Computed values

At the DFT (PBE) level, rhombohedral Zn2HfGeO6 (R3, no. 146) shows an effective mass of electrons of 0.30 m0.

According to DFT (PBE), tetragonal potassium aluminum fluoride KAlF4 (I-4m2, no. 119) (shear strain of +1.5% between the [100] and [001] directions) has an ε(0) of 6.4.

At the DFT (PBEsol) level, FePd (P63/mmc) shows a total magnetic moment per atom of 1.59 μ_B/atom. Measurements on FePd (disordered fcc, Fm-3m) find a saturation moment per atom of 1.5 μB (298 K, atomically disordered).

At the SevenNet-l3i5 (machine-learned potential) level, PdCoOS (R3m) shows a volume per atom of 13.2 Å³ per atom.

At the GFN1-xTB (tight binding) level, SiGe (R-3m) (+1.5% biaxial strain in the (0001) plane) shows a volume per atom of 23.5 Å³ per atom.

According to PBEsol+D3(BJ), 2H-CuGaO2 (P6_3/mmc, no. 194) has a volume per atom of 11.0 Å³ per atom. Experiment gives CuGaO2 (R-3m) a volume of 11.32 Å³/atom (diffraction).

According to PET-OMat-S (machine-learned potential), tetragonal intermetallic TiCoCuPt (P4mm, no. 99) has a C11 of 135.4 GPa, a C12 of 217.7 GPa, a C13 of 149.6 GPa, a C33 of 252.6 GPa and a C44 of 72.19 GPa.

According to DFT (PBEsol), orthorhombic yttrium indium nitride Y2In3N5 (Immm, no. 71) has a volume per atom of 13.3 Å³ per atom.

According to PET-OMAD-S (machine-learned potential), trigonal Hg3STe2 (P3m1, no. 156) (remark: without LO-TO splitting) has a top zone-centre optical mode of 239 cm^-1.

At the DFT (PBEsol) level, tetragonal ordered In0.5Ga0.5P (P-4m2, no. 115) shows an effective mass of electrons of 0.08 m0. In experiments on In0.5Ga0.5P (alloy, F-43m), the electron mass is 0.092 m_e (film, optically detected cyclotron resonance).

At the r2SCAN meta-GGA level, orthorhombic molybdenum tin selenide MoSnSe4 (Imma, no. 74) shows an electronic density of states near the Fermi level (within about 0.4 eV) of 0.502 states/eV per atom.

According to r2SCAN meta-GGA, cubic CsGeI3 has a volume per atom of 41.7 Å³ per atom. When CsGeI3 (R3m) is measured, the volume is 42.79 Å³/atom (293 K, diffraction).

At the DFT (PBEsol) level, trigonal intermetallic W2Mo (P-3m1, no. 164) ((0001)-plane biaxial strain: +3%) shows a lowest optical phonon frequency at Γ (imaginary shown as negative) of 142.4 cm^-1.

According to r2SCAN meta-GGA, NbSnS2 (P63/mmc) (at 6 GPa) has a cell parameter a of 3.264 Å, a length of lattice vector c of 17.09 Å, a mass per unit volume of 5.809 g/cm^3, a mean nearest-neighbour distance of 2.513 Å, a minimum first-shell coordination distance d_min of Nb of 2.448 Å and a distance from niobium to the furthest atom in its first coordination sphere of 2.448 Å. As measured, NbSnS2 (P63/mmc) at ambient pressure has a density of 5.51 g/cm³ (X-ray density, X-ray powder diffraction). As measured, NbSnS2 (hexagonal, Sn-intercalated NbS2, P63/mmc) at ambient pressure has a = 3.324, c = 17.37 Å.

At the HSE06@PBE level, monoclinic lanthanum yttrium niobium oxide LaYNb2O8 (C2, no. 5) ((010)-plane biaxial strain: +4.5%) shows a calculated minimum direct energy gap of 5.526 eV.

At the DFT (PBE) level, rock salt YAs shows a bulk modulus of 77 GPa.